* Ta3C2Si (space group P63/mmc), (0001) in-plane biaxial strain of -1.5%: GGA-PBEsol volume 12 Å³ per atom
* PbAs2S4 (space group Pnma): GGA-PBE volume 24 Å³ per atom [experiment: volume 23.16 Å³/atom (diffraction)]
* HfCoPdSi2 (space group Cmme): GGA-PBEsol volume 14 Å³ per atom
* TaSiC2 (space group P3m1), (0001) in-plane biaxial strain of +0.75%: GGA-PBE volume 13 Å³ per atom